DFT results

Bi4SeS5 [P21/m] / PBE / volume 27.0 Å3/atom
tetragonal YPbPS [P4/mmm], (001) plane strained biaxially by +2.4% / PBE / volume 25.6 Å3/atom
rock-salt magnesium sulfide [Fm-3m] / r²SCAN+D3(BJ)-ATM / volume 17.4 Å3/atom; vs measured: volume = 17.61 Å³/atom (diffraction)
cubic hafnium disilicide [Fm-3m] / PBEsol / volume 19.7 Å3/atom; vs measured: HfSi2 (Cmcm): volume = 16.23 Å³/atom (diffraction)